Computed values

HfRuI6 [P-31m], -0.75% biaxial strain in the (0001) plane | HISS | calculated VBM–CBM gap: 2.95 eV
cubic zirconium trialuminide | r²SCAN-L | calculated VBM–CBM gap: 0.00 eV [experiment: ZrAl3 (tetragonal, I4/mmm): band gap 0 eV (a metal, no gap)]
aluminum monoxycarbide [#115], -1% biaxial strain in the (001) plane | HSE06 hybrid DFT | calculated VBM–CBM gap: 1.78 eV
RbScMnCl6 [P312] | revPBE0 | calculated VBM–CBM gap: 5.53 eV
MgYCuAsP [#8] | HSE06 hybrid DFT | calculated VBM–CBM gap: 0.74 eV
In2Sb2SeSTe4 [#8] | HSE06+D3(BJ) | calculated VBM–CBM gap: 0.37 eV
MoGaO4 [#109] | DFT-LDA | calculated VBM–CBM gap: 0.00 eV
Ca2CdAs2 [#36] | DD-r²SCANH | calculated VBM–CBM gap: 1.84 eV [experiment: band gap 1.0 eV (UV/vis absorption)]
orthorhombic ruthenium diboride, +0.5% biaxial strain in the (010) plane | HSE12 | calculated VBM–CBM gap: 0.00 eV [experiment: unstrained RuB2 (Pmmn): band gap 0 eV (a metal, no gap)]
SrRuTeO6 [#149], at 5 GPa | DFT (PBEsol) | calculated VBM–CBM gap: 0.00 eV
CoTeO [#129] | r2SCAN meta-GGA | calculated VBM–CBM gap: 0.00 eV
ZnCdGa4O8 [C2/m], +2.4% shear strain between [001] and [010] | DFT (PBEsol) | calculated VBM–CBM gap: 0.87 eV